First-principles data

Crystal  Space group  Case  Method  Remark  Result  lab value
MgSnN2  Ima2  -  GGA-PBE  -  density 4.088 g/cm³; mean distance to the nearest neighbour 2.034 Å; lattice constant a 5.863 Å; lattice constant b 8.291 Å; lattice constant c 5.718 Å; mean distance from the Sn site to its 4 nearest neighbours 2.077 Å  -
Ge1 Si2  I$\bar{4}$m2, #119  -  MACE-MPA-0 (machine-learned potential)  -  volume 21.3 Å³/atom  -
C1 W1 Zr1  Pm, #6  -  GGA-PBEsol  -  density of states within about 0.4 eV of the Fermi level 0.463 states/eV per atom; energy relative to the Ima2 order -20.52 meV/atom  -
Al1 Ga1 Lu2 O6  R3, #146  -  GGA-PBEsol  -  elastic constant C13 86.08 GPa; elastic constant C33 186.7 GPa; elastic constant C44 82.93 GPa  -
Cd1 Mg4 S3 Se2  R3m, #160  -  r²SCAN  -  hole mass (harmonic mean over directions) 0.681 m_e  -
hcp Au  -  (11$\bar{2}$0)-plane biaxial strain: -0.8%  PET-OMat-S (machine-learned potential)  without LO-TO splitting  highest zone-center phonon 139 cm-1  -
SnSiO4  Cmmm  -0.5% biaxial strain in the (010) plane  GW (G0W0 from LDA)  -  calculated smallest direct gap 4.441 eV  -
CuPt-ordered Ga$_{2}$PAs  -  -  HSE06+D3(BJ)  -  calculated band gap 1.91 eV  Ga2PAs (alloy, F-43m): band gap 2.0 eV (300 K)